Q: What does DFT-PBEsol give for MgSnN2 (R-3m)?
A: The volume is 11.2 Å³/atom.

Q: What does RPBE give for intermetallic V$_{6}$FeAu (No. 200) (+1.2% shear strain between [110] and [001])?
A: The density of states within about 0.2 eV of the Fermi level is 0.991 states/eV per atom.

Q: What does rev-vdW-DF2 give for CrPCl (P-6m2) (at 2 GPa)?
A: The volume is 19.0 Å³/atom.

Q: What does PBEsol+U give for goethite (HFeO$_{2}$) (+3% biaxial strain in the (010) plane, other dimensions held)?
A: The calculated band gap is 1.92 eV.

Task: estimate the DFT-PBE result for LaTiFe$_{4}$Si$_{4}$ (lanthanum titanium iron silicide) (No. 12) (-1.5% uniaxial strain along [010]).
Answer: volume 14.5 Å³/atom

Q: What does WC give for intermetallic CaInCo$_{2}$Al$_{8}$ (No. 65) (remark: doubtful: it includes the strain energy of another functional's geometry)?
A: The formation energy is -0.30 eV/atom.

Task: estimate the MACE-MPA-0 (machine-learned potential) result for ScIn$_{2}$AlN$_{4}$ (scandium indium aluminum nitride) (No. 12).
Answer: bulk modulus 187 GPa

Q: What does MACE-MPA-0 (machine-learned potential) give for low quartz (silicon(IV) oxide) (+2% uniaxial strain along [0001])?
A: The volume is 13.6 Å³/atom.
When unstrained SiO2 (P3121) is measured, the volume is 12.58 Å³/atom (diffraction).

Q: What does DFT-PBEsol give for In$_{2}$GaAs$_{3}$ (indium gallium arsenide) (No. 8)?
A: The formation energy is -0.22 eV/atom.

Task: estimate the DFT-PBEsol result for a sheet of W2SSe3 (+1.6% uniaxial strain in its plane, at right angles to a shortest lattice vector, other dimensions held) (remark: doubtful).
Answer: ionization energy 5.46 eV

Q: What does r2SCAN+rVV10 give for Mg$_{4}$GeSiO$_{8}$ (No. 156)?
A: The calculated band gap is 4.65 eV.

Q: What does DFT-PBEsol give for intermetallic IrCo$_{3}$ (No. 187)?
A: The density of states within about 0.2 eV of the Fermi level is 1.125 states/eV per atom, the mean Fermi velocity is 2.943 10⁵ m/s, the spin polarisation near the Fermi level is -13.10 % and the largest spin moment on one atom is 1.774 μB.